{"formula": "MoW2Ta3", "sg": "Cmm2", "xc": "MACE-MPA-0 (machine-learned potential)", "lowest optical phonon at the zone centre (negative if imaginary) [cm⁻¹]": 51.42}
{"formula": "SrPdPt2O6", "sg": "Cmmm", "case": "+1.5% biaxial strain in the (100) plane", "xc": "SOGGA", "volume [Å³/atom]": 12}
{"formula": "RhNiAl2", "sg": "Cm", "xc": "r2SCAN", "volume [Å³/atom]": 13}
{"formula": "Pt4CrV", "sg": "Pmmm", "case": "uniaxially strained by +1.5% along [010]", "xc": "PBEsol", "lowest optical phonon at the zone centre (negative if imaginary) [cm⁻¹]": 71.04}
{"formula": "InZr4AlC2", "sg": "P-6m2", "xc": "HSEsol", "calculated band gap [eV]": 0.0}
{"formula": "HfGe2", "sg": "Cmcm", "case": "+1.5% biaxial strain in the (001) plane", "xc": "r2SCAN", "lattice constant a [Å]": 3.841, "lattice constant b [Å]": 15.26, "lattice constant c [Å]": 3.716, "density [g/cm³]": 9.876, "mean distance to the nearest neighbour [Å]": 2.677, "shortest distance from Hf to its first shell of neighbours [Å]": 2.771, "experimental value": "HfGe2 (Cmcm): a = 3.793 Å (polycrystal, powder X-ray diffraction, on the paper's own axes)"}
{"formula": "ZnAg2Br4", "sg": "I-4", "xc": "HSE06", "energy of formation [eV/atom]": -0.8}
{"formula": "BeHgCdSe3", "sg": "Imm2", "xc": "r2SCAN+rVV10", "remark": "doubtful: it includes the strain energy of another functional's geometry", "energy of formation [eV/atom]": -0.6}
{"formula": "CuY4La", "sg": "P4/mmm", "xc": "HSE06", "energy of formation [eV/atom]": 0.0}
{"formula": "Ga2CdPt2", "sg": "P-3m1", "xc": "WC", "calculated band gap [eV]": 0.0}
{"formula": "SnGe", "sg": "Pmna", "case": "uniaxially strained by -1% along [010]", "xc": "r2SCAN+D3(BJ)", "density of states within about 0.2 eV of the Fermi level [states/eV per atom]": 0.068, "energy relative to the unstrained cell [meV/atom]": 0.844, "uniaxial stress, positive in tension [GPa]": -0.980}
{"formula": "Ta2BaO6", "sg": "P4/mmm", "xc": "r2SCAN", "volume [Å³/atom]": 14}